Simulation summary

formula  symmetry  system  theory  remark  result  lab value
Hf4N3  R3m, rhombohedral  -  GGA-PBEsol  doubtful: the average over energy may be far from the value at the Fermi level itself, and can even change the other way  DOS within ~0.4 eV of E_F 0.420 states/eV per atom  -
monoclinic hafnia(010) surface  -  10.3 Å film  GLLB-SC  -  calculated lowest direct band-gap energy E_dir 5.579 eV  bulk HfO2 (monoclinic, P21/c): smallest direct gap 5.61 eV (powder, 300 K, diffuse reflectance)
monoclinic InGaO3  C2/m  -  GGA-PBEsol  -  atomic volume 12.3 Å³/atom  InGaO3 (P63/mmc): volume 11.42 Å³/atom (diffraction)
YB6  Pm-3m  (111) surface, 11.7 Å film  LDA  -  average nearest-neighbour interatomic distance 1.782 Å; slab thickness d between the centres of the outermost atoms 10.05 Å; closest atom–atom distance 1.593 Å  -
PtAl2 (platinum dialuminide)  I4/mcm, tetragonal  (100) surface plane, 6.1 Å film  r²SCAN  doubtful  DOS within ~0.2 eV of E_F 0.455 states/eV per atom  -
t-zirconium dioxide(100) surface  -  10.7 Å film  GGA-PBEsol  -  ionization potential 5.76 eV  -
ordered W0.5Mo0.5GeSi(110) surface  C2/m, monoclinic  12.2 Å film  GGA-PBE  -  E_surf 1.76 J m-2  -
beta-copper mercury iodide(101) surface  I-42m, tetragonal  11.1 Å film  GGA-PBEsol  -  calculated lowest direct band-gap energy E_dir 1.295 eV  Cu2HgI4 (I-42m): band gap 1.96 eV (film, optical measurement)
AlInP2  P-4m2  -  GFN1-xTB (tight binding)  -  G_VRH 28.47 GPa; Young's modulus (Voigt–Reuss–Hill average) 75.17 GPa; mixing energy relative to InP and AlP in the F-43m structure -193.2 meV per atom; Poisson's ratio (Voigt–Reuss–Hill average) 0.320; longitudinal sound speed in the polycrystalline material 5.497 km s⁻¹; transverse elastic wave velocity in the polycrystal 2.827 km s⁻¹  -
W2S3Se  P3m1  -  PBE+D3(BJ)  -  lattice parameter a 3.182 Å; unit cell dimension c 12.28 Å  -
GaP (gallium phosphide)  R-3m, rhombohedral  (11-20) surface plane, 5.8 Å film  PBE+D3(BJ)  -  calculated lowest direct band-gap energy E_dir 0.181 eV  bulk GaP (zincblende, F-43m): smallest direct gap 2.78 eV (300 K, at zone centre)
ordered W0.5Mo0.5S2  Cm, monoclinic  2D slab, 1 layer  PBE+rVV10L  -  calculated lowest direct band-gap energy E_dir 1.797 eV  bulk W0.5Mo0.5S2 (alloy, P63/mmc): smallest direct gap 1.85 eV (photoluminescence)
ordered Cd0.5Hg0.5Te  -  thin film exposing the (11-20) face, about 7 Å thick ({110} on the underlying cubic axes), with Se for the outermost Te  AM05  -  calculated E_gap 0.97 eV  -
InAl2BP4  P3m1  (11-20) surface, 9.4 Å film  MS2  -  conduction band minimum below the vacuum level 3.87 eV  -
ordered In0.5Sc0.25Al0.25N(010) surface  Cm, monoclinic  5.2 Å film  HSEsol  -  calculated E_gap 1.68 eV  -
ZnI2 (zinc iodide)  P4_2/nmc, tetragonal  2D slab, 3 layers  r²SCAN+D3(BJ)  -  cleavage energy E_cl 0.21 J m-2  -
Cd2SrPSb  P3m1, trigonal  neutral Sr vacancy, 30-atom cell, from the pure elements  GGA-PBEsol  -  formation energy E_f 3.65 eV  -
Ti2VN3  I4/mmm  -  GGA-PBEsol  -  DOS within ~0.4 eV of E_F 0.546 states/eV per atom  -
PdCo3(100) surface  Imm2, orthorhombic  3.9 Å film  MACE-MPA-0 (machine-learned potential)  -  E_surf 2.11 J m-2  -
Nb2CO  R-3m, rhombohedral  neutral C vacancy, 28-atom cell  GGA-PBE  -  DOS within ~0.4 eV of E_F 0.276 states/eV per atom  -
Bi3SbTe6  -  neutral Sb-on-Te antisite defect (site 1 of 6) in a sheet, 20-atom cell  GGA-PBE  -  thickness d from the bottommost to the topmost atom 7.650 Å; mean outward relaxation of the nearest neighbours around the defect -0.110 Å; largest displacement magnitude among host-lattice atoms 0.132 Å  -
ordered SnS1.5Te0.5  Pm, monoclinic  -  PBE+D3(BJ)  -  formation enthalpy -0.39 eV per atom  -
hawleyite (cadmium sulphide)  -  -  Stillinger-Weber (force field)  -  highest zone-center phonon frequency of the computed cell 383.0 cm-1  -
ordered GeTe0.25S0.75Se  -  2D slab  GGA-PBE  -  average nearest-neighbour interatomic distance 2.502 Å; thickness d from the bottommost to the topmost atom 3.373 Å; lattice parameter a 7.256 Å; cell length b 12.20 Å; average distance d_avg from S to the 3 nearest atoms 2.454 Å; average distance d_avg from Te to the 3 nearest atoms 2.828 Å  -